B20 ruthenium monosilicide / PET-OMat-S (machine-learned potential) / atomic volume 13 A^3/atom
tetragonal neodymium copper oxide (I4/mmm), ε_[001] = +1.5%, uniaxial / DFT (LDA) / atomic volume 12 A^3/atom [experimental value: unstrained Nd2CuO4 (I4/mmm): volume = 13.53 Å³/atom (diffraction)]